Computed values

DFT-PBEsol run on ruthenium platinum nickel silicide (RuPtNiSi₆) in Imm2, orthorhombic finished: volumetric mass density = 6.652 g/cc, nearest-neighbor distance averaged over all atoms = 2.367 angstrom, cell length a = 3.888 angstrom, length of lattice vector b = 5.683 angstrom, cell length c = 11.83 angstrom, average Pt-site bond length (8 nearest neighbors) = 2.483 angstrom
DFT-PBEsol run on hafnium niobium oxide (HfNb₃O₈) in Pmmm, orthorhombic finished: volumetric mass density = 6.797 g/cc, nearest-neighbor distance averaged over all atoms = 2.028 angstrom, cell length a = 3.007 angstrom, length of lattice vector b = 6.862 angstrom, cell length c = 6.930 angstrom, average Nb-site bond length (6 nearest neighbors) = 2.052 angstrom
DFT-PBEsol run on tin lead silicide (Sn₅Pb₇Si₄) in P3m1, trigonal finished: volumetric mass density = 6.807 g/cc, nearest-neighbor distance averaged over all atoms = 2.724 angstrom, cell length a = 4.479 angstrom, cell length c = 30.27 angstrom, average Pb-site bond length (4 nearest neighbors) = 2.849 angstrom
DFT-PBE run on C1 O4 Si1 in F-43m, cubic finished: volumetric mass density = 2.127 g/cc, nearest-neighbor distance averaged over all atoms = 1.412 angstrom, cell length a = 6.876 angstrom, average C-site bond length (4 nearest neighbors) = 1.374 angstrom
DFT-r2SCAN run on ZnReN2 in P63/mmc (remark: doubtful) finished: volumetric mass density = 11.00 g/cc, cell length c = 12.30 angstrom, average Zn-site bond length (6 nearest neighbors) = 2.409 angstrom
DFT-r2SCAN run on Ba2ScNbO6 in P4/mmm finished: volumetric mass density = 6.002 g/cc, nearest-neighbor distance averaged over all atoms = 2.173 angstrom, cell length a = 4.116 angstrom, cell length c = 8.305 angstrom, average Ba-site bond length (4 nearest neighbors) = 2.812 angstrom
DFT-PBEsol run on CsCl-type RuSi in Pm-3m finished: volumetric mass density = 8.697 g/cc, nearest-neighbor distance averaged over all atoms = 2.521 angstrom, cell length a = 2.911 angstrom, average Ru-site bond length (8 nearest neighbors) = 2.521 angstrom; vs expt.: density 8.5 g/cm³ (β, B2), a = 2.913 Å (powder)
DFT-PBE run on ScAlN2 in R3m finished: volumetric mass density = 3.281 g/cc, nearest-neighbor distance averaged over all atoms = 1.961 angstrom, cell length a = 3.277 angstrom, cell length c = 16.32 angstrom, average Al-site bond length (4 nearest neighbors) = 1.964 angstrom
rev-vdW-DF2 run on MgIn2H8 in P-3m1 finished: volumetric mass density = 2.688 g/cc, nearest-neighbor distance averaged over all atoms = 1.785 angstrom, cell length a = 5.529 angstrom, cell length c = 6.113 angstrom, average In-site bond length (4 nearest neighbors) = 1.779 angstrom
DFT-PBEsol run on rutile SnO2 in P42/mnm (remark: doubtful) finished: volumetric mass density = 6.884 g/cc, average Sn-site bond length (6 nearest neighbors) = 2.065 angstrom; vs expt.: density 7.02 g/cm³ (cassiterite, mean value for mineral)
DFT-r2SCAN run on Se2 Sn5 Te3 in R-3m, rhombohedral finished: volumetric mass density = 6.239 g/cc, nearest-neighbor distance averaged over all atoms = 3.100 angstrom, cell length a = 4.409 angstrom, cell length c = 53.81 angstrom, average Sn-site bond length (6 nearest neighbors) = 3.115 angstrom
DFT-PBE run on Pd-Cu-Ag compound Pd₂CuAg in C2/m, monoclinic finished: volumetric mass density = 10.55 g/cc, nearest-neighbor distance averaged over all atoms = 2.709 angstrom, cell length a = 9.186 angstrom, length of lattice vector b = 2.798 angstrom, cell length c = 4.803 angstrom, lattice angle β of the conventional cell = 101.7 deg
DFT-PBE run on Se2 Te3 Zn5 in R3m, rhombohedral finished: volumetric mass density = 5.309 g/cc, nearest-neighbor distance averaged over all atoms = 2.560 angstrom, cell length a = 4.253 angstrom, cell length c = 51.96 angstrom, average Zn-site bond length (4 nearest neighbors) = 2.604 angstrom
DFT-PBEsol run on Ni3Pt in Imm2 finished: volumetric mass density = 13.10 g/cc, nearest-neighbor distance averaged over all atoms = 2.515 angstrom, cell length a = 2.615 angstrom, length of lattice vector b = 8.266 angstrom, cell length c = 4.353 angstrom, average Ni-site bond length (12 nearest neighbors) = 2.552 angstrom
DFT-PBEsol run on WP (tungsten phosphide) in I4₁md, tetragonal finished: volumetric mass density = 12.47 g/cc, nearest-neighbor distance averaged over all atoms = 2.447 angstrom, cell length a = 3.210 angstrom, cell length c = 11.11 angstrom, average W-site bond length (6 nearest neighbors) = 2.451 angstrom; vs expt.: WP (MnP type, Pnma): density 12.06 g/cm³ (direct density measurement)
DFT-PBEsol run on zinc manganese germanide (Zn₂MnGe₂) in Imm2, orthorhombic finished: volumetric mass density = 6.593 g/cc, nearest-neighbor distance averaged over all atoms = 2.464 angstrom, cell length a = 4.141 angstrom, length of lattice vector b = 5.600 angstrom, cell length c = 7.190 angstrom, average Mn-site bond length (12 nearest neighbors) = 2.782 angstrom
rVV10 run on tungsten tin rhenium sulfide (W₂SnReS₈) in P3m1, trigonal finished: volumetric mass density = 6.514 g/cc, nearest-neighbor distance averaged over all atoms = 2.482 angstrom, cell length a = 3.346 angstrom, cell length c = 24.43 angstrom, average Sn-site bond length (6 nearest neighbors) = 2.562 angstrom
DFT-PBE run on Co-Ag compound CoAg in R-3m, rhombohedral finished: volumetric mass density = 9.504 g/cc, nearest-neighbor distance averaged over all atoms = 2.716 angstrom, cell length a = 2.716 angstrom, cell length c = 13.69 angstrom, average Ag-site bond length (12 nearest neighbors) = 2.742 angstrom
DFT-PBEsol run on In (indium) in P6/mmm, hexagonal finished: volumetric mass density = 7.446 g/cc, nearest-neighbor distance averaged over all atoms = 3.092 angstrom, cell length a = 5.341 angstrom, cell length c = 3.109 angstrom, mean first-shell distance ⟨R⟩ for the In site = 3.334 angstrom; vs expt.: In (distorted fcc, I4/mmm): density 7.3 g/cm³
PBE+D3(BJ) run on CdCl₂ (cadmium chloride) in Fm-3m, cubic finished: volumetric mass density = 4.408 g/cc, nearest-neighbor distance averaged over all atoms = 2.820 angstrom, cell length a = 6.512 angstrom, shortest Cd–X distance (X any atom) = 2.820 angstrom; vs expt.: CdCl2 (R-3m): density 4.05 g/cm³ (given as relative density)
DFT-PBEsol run on scandium indium nitride (ScInN₂) in P4/mmm, tetragonal finished: volumetric mass density = 6.548 g/cc, nearest-neighbor distance averaged over all atoms = 2.274 angstrom
DFT-PBE run on Mn-Co-Ni compound MnCo₆Ni₅ in P3m1, trigonal finished: volumetric mass density = 8.935 g/cc, nearest-neighbor distance averaged over all atoms = 2.460 angstrom, cell length a = 2.491 angstrom, cell length c = 24.28 angstrom, average Mn-site bond length (12 nearest neighbors) = 2.477 angstrom
DFT-r2SCAN run on vanadium tantalum carbide (VTa₂C₃) in P-3m1, trigonal finished: volumetric mass density = 11.87 g/cc, nearest-neighbor distance averaged over all atoms = 2.175 angstrom, cell length a = 3.103 angstrom, cell length c = 15.06 angstrom, average V-site bond length (6 nearest neighbors) = 2.142 angstrom
DFT-PBEsol run on C1 Mg1 Pb1 Se1 in R3m, rhombohedral finished: volumetric mass density = 5.904 g/cc, nearest-neighbor distance averaged over all atoms = 2.319 angstrom, cell length a = 3.916 angstrom, cell length c = 20.49 angstrom, mean first-shell distance ⟨R⟩ for the Pb site = 2.128 angstrom